Computed values

Cd2 Se1 Te1 (P3m1, no. 156), ε_[1-100] = -3%, uniaxial by GGA-PBEsol => volume 30.6 Å³/atom
Ba1 Ca2 O12 Sr1 Ti4 (I4/mmm, no. 139), (001)-plane biaxial strain: +2% by GGA-PBE => strain normal to the (001) plane -1.169 %
Ga2 Lu3 Mn3 Si1 (P-6, no. 174), AFM stacking of FM (0001) layers by GGA-PBE => magnetic moment 0.00 μB/atom
Hf1 O8 Si2 Zr1 (I-4, no. 82), ε_[001] = +2%, uniaxial by HSE => theoretical smallest direct gap 6.391 eV
WMoN2 (P3m1), +1.5% biaxial strain in the (0001) plane by LDA => volume 10.0 Å³/atom
W3Mo3Co7 (R3m), on the lattice of Nb3Mo3Co7 by GGA-PBEsol => magnetic moment 0.11 μB/atom
Mn3GaN (Pm-3m) by PET-OMat-S (machine-learned potential) => volume 10.8 Å³/atom [experimental value: volume 11.85 Å³/atom (diffraction)]
anatase TiO2 (I41/amd, no. 141), (110)-plane biaxial strain: -3% by RPBE => theoretical smallest direct gap 2.245 eV [experimental value: unstrained TiO2 (anatase, I41/amd): smallest direct gap 3.5 eV]
Mn (I-43m) by GGA-PBE (remark: doubtful) => volume 11.1 Å³/atom [experimental value: volume 12.20 Å³/atom (diffraction)]
Fe1 Pt1 Sb1 (P-62m, no. 189), 6 GPa by vdW-DF => magnetic moment 0.84 μB/atom
Al3 Co1 Ir2 (C2/m, no. 12), uniaxial ε_[010] = +2.4%, ε_⊥ = 0 by SevenNet-0 (machine-learned potential) => energy relative to the unstrained cell 5.353 meV/atom, uniaxial stress, positive in tension 5.238 GPa
InGaAlP3 (Cm) by GGA-PBE => lattice constant a 13.25 Å, lattice constant b 3.990 Å, lattice constant c 5.660 Å, density 3.737 g/cm³, mean distance to the nearest neighbour 2.409 Å, β of the conventional cell 115.3 °
Fe2OSe (Cmmm), +2% biaxial strain in the (001) plane, other dimensions held by GGA-PBEsol => density of states within about 0.4 eV of the Fermi level 1.043 states/eV per atom, largest spin moment on one atom 2.681 μB, mean in-plane stress, positive in tension 5.752 GPa
Co2 Ni1 Ru1 (P-6m2, no. 187) by r²SCAN (remark: doubtful: it includes the strain energy of another functional's geometry) => formation energy 0.16 eV/atom
Al2 O6 Sr1 Ti1 (P-3m1, no. 164) by MACE-MPA-0 (machine-learned potential) => elastic constant C44 96.60 GPa
Hf1 N3 Nb1 Zr1 (P3m1, no. 156), ε_[0001] = +1.5%, uniaxial by GGA-PBEsol => volume 11.3 Å³/atom